| Formula | Space group | System | measured | Method | V/N [Å^3/atom] |
|---|---|---|---|---|---|
| AgCr4MnSe8 | F-43m, No. 216 | - | - | DFT (PBEsol) | 20.6 |
| Ta2Ru4CoNi | P4/mmm, No. 123 | ε_[001] = -3%, uniaxial | - | mBEEF | 13.3 |
| CsMg2Cu2As3 | Pmmm | at 0.5 GPa | - | DFT (PBEsol) | 22.4 |
| Ag3MnF7 | Cm, No. 8 | - | - | PET-OMat-S (machine-learned potential) | 15.0 |
| carbon bisulfide | Cmce, No. 64 | -2.4% biaxial strain parallel to (001) | - | HSE06+D3 | 29.2 |
| Ni5AgSe | P4/mmm, No. 123 | - | - | SevenNet-0 (machine-learned potential) | 12.7 |
| cubic strontium nickel tungstate | Fm-3m, No. 225 | - | Sr2NiWO6 (I4/m): volume = 12.22 Å³/atom (diffraction) | DFT (PBEsol) | 12.0 |
| Nb6NiBi2 | P-62m, No. 189 | - | - | DFT-LDA | 18.3 |